Simulation summary

AgCuAl2 [Fm-3m, No. 225]; DFT-PBEsol; crystal density 6.411 g/cc; nearest-neighbor distance averaged over all atoms 2.666 Å; unit-cell parameter a 6.158 Å; mean Ag-site bond distance (CN = 8) 2.666 Å
9R Li [R-3m]; DFT-PBEsol; crystal density 0.571 g/cc; nearest-neighbor distance averaged over all atoms 3.048 Å; unit-cell parameter a 3.064 Å; unit-cell parameter c 22.34 Å; minimum distance from Li to any other atom 3.048 Å [observed: a = 3.101, c = 22.765 Å (20 K, diffraction); Li (bc cubic, Im-3m): density = 0.534 g/cm³ (293 K)]